{"formula": "orthorhombic Mg₂O₃Zn", "sg": "#71", "case": "(001) face, 9.1 Å thick layer", "xc": "HSE06@PBE", "theoretical minimum vertical band gap [eV]": 2.982}
{"formula": "InGaN2", "sg": "P3m1", "case": "(11-20) surface, 6.7 Å film", "xc": "PBE+D3(BJ)", "theoretical minimum vertical band gap [eV]": 0.998, "measured": "In0.5Ga0.5N (alloy, wurtzite, P63mc): band gap = 1.75 eV (film, 295 K, optical absorption)"}
{"formula": "monoclinic HfSSe₅Sn₂", "sg": "#8", "case": "freestanding sheet, 2 layers thick", "xc": "HSE06@PBE", "theoretical minimum vertical band gap [eV]": 1.466}
{"formula": "orthorhombic lead monoxide", "case": "freestanding sheet, 2 layers thick", "xc": "LDA", "theoretical minimum vertical band gap [eV]": 2.590, "measured": "bulk PbO (P4/nmm): smallest direct gap = 2.84 eV (300 K, optical absorption)"}
{"formula": "monoclinic BiSb₅Te₉", "sg": "#8", "case": "freestanding sheet, 2 layers thick", "xc": "r2SCAN+rVV10", "theoretical minimum vertical band gap [eV]": 0.646}
{"formula": "germanium (Ge)", "case": "(001) face, H-capped slab of thickness 17.3 Å", "xc": "HSE06", "theoretical minimum vertical band gap [eV]": 1.119}
{"formula": "Sn2S3Se", "sg": "Cm", "case": "sheet, 2 layers", "xc": "PBE0@PBE", "theoretical minimum vertical band gap [eV]": 2.469}
{"formula": "InN₃ScY", "case": "(010) thin film, thickness: approx. 7 Å, indexing: ordered cell, substitution: Ga for outermost Y", "xc": "HSE06", "theoretical minimum vertical band gap [eV]": 1.293}